DFT results

NaLiNb2S4 (P-3m1); hybrid DFT (HSE06); average electron effective mass 0.54 m_0
Cu4AgAl5 (P4/mmm), +1.2% uniaxial strain along [110]; DFT (r2SCAN); ρ 6.032 g cm⁻³; mean distance to the closest neighbouring atom 2.593 Å
S (P21/c), biaxial ε∥ = +1%, (010) plane; rev-vdW-DF2; atomic volume 24 Å³ per atom; vs measured: unstrained S (P21/c): volume = 26.50 Å³/atom (diffraction)
Sr2Al2Te5 (P-3m1), in the Ca2Al2Te5 lattice; HSE12s; calculated min. direct gap 1.044 eV
C6F8O4 (P-1); B3PW91; calculated min. direct gap 4.908 eV
ordered LiMg0.5Zn0.5N (R3m); DFT (PBEsol); ΔHf -0.5 eV atom⁻¹
Ga2AlB2As5 (Cm), biaxial ε∥ = -0.5%, (010) plane; DFT (r2SCAN); maximum first-shell B–neighbour separation r_max 2.216 Å; perpendicular strain ε⊥ along the (010) normal 0.225 %
Au2Cr2O7 (C2/m), in the Ag2Cr2O7 lattice; DFT (r2SCAN); mean distance to the closest neighbouring atom 1.770 Å; mean distance d_avg of the 6 nearest atoms from the Au site 2.358 Å